crystal; space group; case; functional; remark; result; measured
rhombohedral Hg2SeTe; R3m, no. 160; in the unit cell of Cd2SeTe; DFT (LDA); -; wavenumber of the lowest-lying optical phonon at the Brillouin zone centre (negative if imaginary) 17.65 cm^-1; -
tetragonal NiAu; P4/mmm, no. 123; AFM stacking of FM (110) layers; DFT-PBE; -; "maximum site-projected spin moment 0.000 μB; relative energy E_rel (FM-initialized state taken as zero) 0.57 meV per Ni atom"; -
cubic HfZr2Zn; Fm-3m, no. 225; -; PET-OMat-S (machine-learned potential); -; wavenumber of the lowest-lying optical phonon at the Brillouin zone centre (negative if imaginary) 119.3 cm^-1; -
tetragonal HfTi2N3; I4/mmm, no. 139; (100) plane strained biaxially by +2.4%, remaining dimensions unchanged; TPSS; -; near-Fermi-level density of states (DOS, window half-width ≈ 0.2 eV) 0.381 states/eV per atom; -
AlB2N3; Cmc21; -0.8% biaxial strain in the (010) plane; DFT-PBE; -; CBM effective mass 0.87 m0; -
tetragonal Sr2HfSnO6; I4/m, no. 87; -; MACE-MPA-0 (machine-learned potential); -; wavenumber of the lowest-lying optical phonon at the Brillouin zone centre (negative if imaginary) -75.14 cm^-1; -
monoclinic AlBAs2; C2/m, no. 12; -; rev-vdW-DF2; -; near-Fermi-level density of states (DOS, window half-width ≈ 0.2 eV) 0.103 states/eV per atom; -
trigonal platinum dibismuthide (PtBi2); P31m, no. 157; (0001) in-plane biaxial strain of -4.5%; DFT-r2SCAN; -; mean in-plane stress (negative in compression) -5.402 GPa; -
monoclinic KO3Cl; P21/m; -; r2SCAN0; -; calculated band-gap energy 8.2 eV; band gap = 8.0 eV (reflection and photoemission yield spectra)
VN; P63/mmc; -; AM05; doubtful: it includes the strain energy of another functional's geometry; formation energy from the elements -1.4 eV/atom; VN (B1, Fm-3m): formation enthalpy = -1.126 eV/atom
tetragonal BaNi2PAs; I4mm, no. 107; (001) in-plane biaxial strain of -0.5%; DFT-PBEsol; -; V/N 19 Å^3/atom; -
cubic ScHfCo4; F-43m, no. 216; -; PET-OMat-S (machine-learned potential); -; V/N 13 Å^3/atom; -
ZrTaSi2; Pmmm; -; LAK; -; "near-Fermi-level density of states (DOS, window half-width ≈ 0.2 eV) 0.464 states/eV per atom; mean magnitude of the group velocity on the Fermi surface 6.265 10⁵ m/s"; -
orthorhombic Sn2SSe; Pmm2, no. 25; -0.5% axial strain in the [010] direction; DFT-PBEsol; -; "total energy per atom referenced to zero strain 0.298 meV per atom; uniaxial stress (+ tensile, − compressive) -0.724 GPa"; -
orthorhombic tridymite (silicon dioxide); C222_1, no. 20; +1.2% axial strain in the [100] direction; Tersoff (force field); -; V/N 16 Å^3/atom; unstrained SiO2 (C2221): volume = 15.08 Å³/atom (diffraction)
rhombohedral CoNi2Cu; R3m, no. 160; -1.2% axial strain in the [11-20] direction; DFT-PBE; -; V/N 11 Å^3/atom; -
β-trisilicon tetranitride; -; +1.6% axial strain in the [0001] direction; SevenNet-l3i5 (machine-learned potential); -; "total energy per atom referenced to zero strain 3.765 meV per atom; uniaxial stress (+ tensile, − compressive) 7.021 GPa"; -
trigonal WSn3S3Se5; P3m1, no. 156; -; DFT (LDA); doubtful: it includes the strain energy of another functional's geometry; formation energy from the elements -0.3 eV/atom; -
cubic ZnAg3; Pm-3m, no. 221; -; CHGNet 0.3.0 (machine-learned potential); -; "longitudinal wave velocity of the polycrystalline aggregate 3.422 km/s; transverse acoustic velocity v_T in polycrystalline form 1.268 km/s; Debye temperature from elastic constants 166.0 K"; -
monoclinic ZrTi3Si4; Pm, no. 6; -; DFT-PBEsol; -; "shortest Ti nearest-neighbour distance 2.548 Å; first-shell Ti bond distance (max.) 2.833 Å"; -
GeSi3O8; C2; -1% biaxial strain in the (001) plane; DFT-PBEsol; -; V/N 14 Å^3/atom; -
monoclinic WMoGeSi3; Pm, no. 6; (001) in-plane biaxial strain of -1%; DFT-PBEsol; -; calculated band-gap energy 0.0 eV; -
hexagonal KSrCO3F; P-6m2, no. 187; (0001) plane strained biaxially by +2%, remaining dimensions unchanged; DFT-PBEsol; doubtful; hole effective mass m_h* harmonically averaged over directions 1.855 m0; -
tetragonal chromium mononitride (CrN); I4/mmm, no. 139; pressurized to 10 GPa; DFT-PBEsol; -; "unit-cell parameter a 2.851 Å; length of lattice vector c 4.014 Å; ρ 6.721 g/cc; average nearest-neighbour interatomic distance 2.007 Å; shortest N nearest-neighbour distance 2.007 Å; first-shell N bond distance (max.) 2.016 Å"; CrN (fcc, Fm-3m) at ambient pressure: density = 6.12 g/cm³